First-principles data

1. NaZnAsO4 in I-4, (100) surface, 7.7 Å film: DFT-PBEsol calculated band gap 2.76 eV
2. Pd3Cu7 intermetallic in C2/m, monoclinic, (100) surface plane, 19.3 Å film: HISS calculated band gap 0.00 eV
3. Mg4LaIr2 intermetallic in P42/mnm, tetragonal, (100) surface plane, 12.6 Å film: DFT-HSE06 calculated band gap 0.00 eV
4. YAu2In intermetallic in P63/mmc, hexagonal, (11-20) surface plane, 9.4 Å film: DFT-HSE06 calculated band gap 0.00 eV
5. RhAu8 intermetallic in I4/mmm, tetragonal, (001) surface plane, 4.1 Å film: DFT-HSE06 calculated band gap 0.00 eV
6. cobalt(III) chloride in P-31m, trigonal, two-dimensional crystal, 3 layers: HISS calculated band gap 4.02 eV
7. LaGa4Al intermetallic in Cmcm, orthorhombic, (110) surface plane, 12.9 Å film: SG4 calculated band gap 0.00 eV
8. Ni2BiS (nickel bismuth sulfide) in Pmma, orthorhombic, two-dimensional crystal, 2 layers: PBEsol+DMFT calculated band gap 0.00 eV
9. Ba4SnF10 (barium tin fluoride) in I4/m, tetragonal, (101) surface plane, 10.3 Å film: DFT-HSE06 calculated band gap 5.02 eV
10. TaCoNiAl intermetallic in F-43m, cubic, (110) surface plane, 4.2 Å film: SOGGA calculated band gap 0.00 eV
11. LaYO2 (lanthanum yttrium oxide), (11-20) surface slab, about 13 Å thick (on the ordered crystal's own axes), with Lu for the outermost La: DFT-HSE06 calculated band gap 0.00 eV
12. NaF3 in R-3m, (11-20) surface, 5.6 Å film: HSE12 calculated band gap 4.69 eV
13. LaRuNiAs2 (lanthanum ruthenium nickel arsenide) in P4/nmm, tetragonal, (100) surface plane, 8.5 Å film: DFT-HSE06 calculated band gap 0.00 eV
14. Sc3CP in Cmcm: HSE03 calculated band gap 0.00 eV
15. (001) PdTeI surface in P42/mmc, tetragonal, 11.2 Å film: HSE12 calculated band gap 0.49 eV
16. (001) orthorhombic antiperovskite Ba3SiO surface, 7.4 Å film: DFT-HSE06 calculated band gap 0.38 eV [observed: bulk Ba3SiO (orthorhombic inverse perovskite, Pnma): band gap 0.62 eV (ceramic, 300 K, diffuse reflectance)]